Calculated properties

Compound; Space group; System; expt.; Theory; Remark; Result
tetragonal BaZrO3; I4/mcm, No. 140; -; BaZrO3 (perovskite, Pm-3m): band gap = 5.0 eV (powder, optical spectroscopy); HSE06 hybrid DFT; doubtful; "computed largest spacing between adjacent energy levels near the Fermi level 4.699 eV; computed highest occupied to lowest unoccupied eigenvalue gap 4.699 eV"
antifluorite Na2Se; -; -; -; GW (G₀W₀@r²SCAN); -; "computed largest spacing between adjacent energy levels near the Fermi level 3.887 eV; computed highest occupied to lowest unoccupied eigenvalue gap 3.887 eV"
YAgZrS4; Imma; I substituting for S (next to 1 Ag, 2 Y and 1 Zr), 1 in 16; -; r²SCAN+D3(BJ)-ATM; -; "computed largest spacing between adjacent energy levels near the Fermi level 0.998 eV; computed highest occupied to lowest unoccupied eigenvalue gap 0.000 eV"
PbZrO3; Pbam; Hf substituting for Zr, 1 in 8; -; HSE06 hybrid DFT; -; "computed largest spacing between adjacent energy levels near the Fermi level 3.922 eV; computed highest occupied to lowest unoccupied eigenvalue gap 3.922 eV"
InGaSSe; -; silicon substitutional on gallium in a sheet, on 1 of 9 sublattice sites; -; HSE03; -; "computed largest spacing between adjacent energy levels near the Fermi level 1.704 eV; net magnetic moment of the simulation cell (spin only) 1 μB; largest local magnetic moment (spin contribution) 0.052 μB"
triclinic La3AuS6; P-1, No. 2; -; -; r²SCAN0; -; "computed largest spacing between adjacent energy levels near the Fermi level 2.545 eV; computed highest occupied to lowest unoccupied eigenvalue gap 2.545 eV"
tetragonal BaCa3Se4; P4/mmm, No. 123; neutral barium vacancy, 32-atom simulation cell; -; HSE06 hybrid DFT; -; "computed largest spacing between adjacent energy levels near the Fermi level 3.088 eV; computed highest occupied to lowest unoccupied eigenvalue gap 0.000 eV"
orthorhombic CdGaNO; Pca2_1, No. 29; lead substitutional on gallium, on 1 of 8 sublattice sites; -; HSE06 hybrid DFT; -; "computed largest spacing between adjacent energy levels near the Fermi level 1.147 eV; computed highest occupied to lowest unoccupied eigenvalue gap 0.000 eV"